First-principles data

| crystal | space group | method | remark | result | lab value |
|---|---|---|---|---|---|
| CoAs2O6 | No. 162 | r²SCAN+U+rVV10 | - | calculated minimum direct band gap 3.21 eV | - |
| BaCaMgP2 | No. 36 | HSE06 | - | calculated minimum direct band gap 1.63 eV; calculated Eg (with SOC) 1.42 eV | - |
| MgIn2SnN4 | I-42m | HSE06 | - | calculated minimum direct band gap 1.31 eV; calculated Eg (with SOC) 1.30 eV | - |
| zinc-blende CdSe | - | HSE06 | - | calculated minimum direct band gap 1.48 eV | band gap = 1.7 eV (sphalerite, 300 K, direct) |
| LiCaI3 | No. 11 | HSE06 | - | calculated minimum direct band gap 4.77 eV | - |
| Li4WO5 | No. 79 | HSE06 | - | calculated minimum direct band gap 4.85 eV | Li4WO5 (P-1): band gap = 4.12 eV (powder, UV-Vis diffuse reflectance) |
| CaBeAsF | No. 129 | HSE06 | - | calculated minimum direct band gap 1.81 eV | - |
| ferropseudobrookite (FeTi2O5) | - | HSE06 | - | calculated minimum direct band gap 2.07 eV; density ρ 4.19 g cm⁻³; decomposition energy (negative if stable) -11 meV per atom | - |
| AuAsO4 | C2/c | HSE06 | - | calculated minimum direct band gap 3.79 eV | - |
| ScSbS4 | P-1 | HSE06 | - | calculated minimum direct band gap 2.15 eV; calculated Eg (with SOC) 2.15 eV | - |
| Mg3O(OH)4 | No. 164 | HSE06 | - | calculated minimum direct band gap 5.56 eV | - |
| CsDyO2 | P63/mmc | HSE06 | 4f levels left out | calculated minimum direct band gap 4.46 eV; calculated Eg (with SOC) 4.18 eV | - |